{"compound": "Sc6WO12", "space_group": "R-3", "system": "at 4.5 GPa", "method": "DFT (PBEsol)", "remark": "doubtful", "electron band mass [m₀]": 3.87}
{"compound": "AgCu₃Se₂", "space_group": "No. 12", "method": "DFT (PBEsol)", "formation energy per atom [eV/atom]": -0.04}
{"compound": "H₄ZnO₂F₂", "space_group": "No. 12", "method": "rev-vdW-DF2", "volume per atom [A^3/atom]": 8.4}
{"compound": "Ge₂Te₂Se", "space_group": "No. 36", "method": "DFT (PBEsol)", "calculated band gap [eV]": 0.00}
{"compound": "Cd4HgZnTe6", "space_group": "P3m1", "method": "B3LYP", "calculated minimum vertical band gap [eV]": 1.382}
{"compound": "UCu₂P₂", "space_group": "No. 164", "method": "DFT (PBEsol)", "remark": "doubtful", "near-Fermi-level density of states (DOS, window half-width ≈ 0.2 eV) [states/eV per atom]": 0.861}
{"compound": "Ge4Sb2S7", "space_group": "R-3m", "system": "-2% uniaxial strain along [1-100]", "method": "r2SCAN+rVV10", "volume per atom [A^3/atom]": 21.1}
{"compound": "wurtzite HgTe", "space_group": "P63mc", "method": "PET-OMat-S (machine-learned potential)", "Voigt–Reuss–Hill shear modulus [GPa]": 13.26, "modulus of elasticity (Hill average) [GPa]": 34.90, "elastic stiffness c11 [GPa]": 50.71, "elastic stiffness c12 [GPa]": 26.10, "elastic stiffness c13 [GPa]": 18.06, "elastic stiffness c33 [GPa]": 59.48, "measured": "HgTe (F-43m): shear modulus = 14.7 GPa, Young's modulus = 39.4 GPa (290 K, Hill average from single-crystal stiffnesses)"}